| compound | symmetry | case | measured | functional | result |
|---|---|---|---|---|---|
| tetragonal silicon disulfide | I-42d | +0.8% biaxial strain in the (001) plane | unstrained SiS2 (I-42d): a = 5.42, c = 8.718 Å (diffraction); unstrained SiS2 (orthorhombic, Ibam): density = 2.02 g/cm³ | GGA-PBE | lattice parameter a 5.685 Å; lattice constant c 8.650 Å; D_calc 2.191 g/cc; average distance from each atom to its closest neighbor 2.153 Å; minimum distance from S to its nearest neighbors 2.153 Å; distance from sulfur to the furthest atom in its first coordination sphere 2.153 Å |
| Cr6Cu2CN | Fm-3m | +2.4% biaxial strain in the (111) plane | - | GGA-PBEsol | lattice parameter a 7.572 Å; D_calc 7.128 g/cc; average distance from each atom to its closest neighbor 2.035 Å; minimum distance from Cr to its nearest neighbors 1.884 Å; distance from chromium to the furthest atom in its first coordination sphere 1.902 Å; out-of-plane strain normal to (111) -2.648 % |
| Al3B5N4P4 | Cm | - | - | GGA-PBE | lattice parameter a 12.62 Å; b 2.825 Å; lattice constant c 11.21 Å; D_calc 2.711 g/cc; average distance from each atom to its closest neighbor 1.719 Å; lattice angle β of the conventional cell 105.2 ° |
| ZrTi5N6 | C2/m | - | - | GGA-PBE | lattice parameter a 15.84 Å; b 3.053 Å; lattice constant c 5.287 Å; D_calc 5.711 g/cc; average distance from each atom to its closest neighbor 2.124 Å; lattice angle β of the conventional cell 109.4 ° |
| Hf3SnO8 | Pmm2 | +2% uniaxial strain along [100] | - | GGA-PBE | lattice parameter a 3.643 Å; b 7.141 Å; lattice constant c 5.308 Å; D_calc 9.406 g/cc; average distance from each atom to its closest neighbor 2.049 Å; minimum distance from Hf to its nearest neighbors 2.033 Å |
| PbSi5Ge6 | C2 | - | - | GGA-PBEsol | lattice parameter a 12.63 Å; b 5.659 Å; lattice constant c 7.996 Å; D_calc 4.798 g/cc; average distance from each atom to its closest neighbor 2.417 Å; lattice angle β of the conventional cell 108.4 ° |
| CuInW2O8 | C2/c | +2.4% biaxial strain in the (100) plane | CuInW2O8 (C2/c): a = 9.658, b = 11.65, c = 4.986 Å (X-ray diffraction, on the paper's own axes) | GGA-PBEsol | lattice parameter a 9.316 Å; b 11.91 Å; lattice constant c 5.099 Å; D_calc 7.916 g/cc; average distance from each atom to its closest neighbor 1.906 Å; minimum distance from In to its nearest neighbors 2.141 Å |
| NbMoN2 | P3m1 | - | - | r²SCAN | lattice parameter a 2.892 Å; lattice constant c 11.51 Å; D_calc 8.637 g/cc; average distance from each atom to its closest neighbor 2.179 Å; minimum distance from Nb to its nearest neighbors 2.191 Å; distance from niobium to the furthest atom in its first coordination sphere 2.278 Å |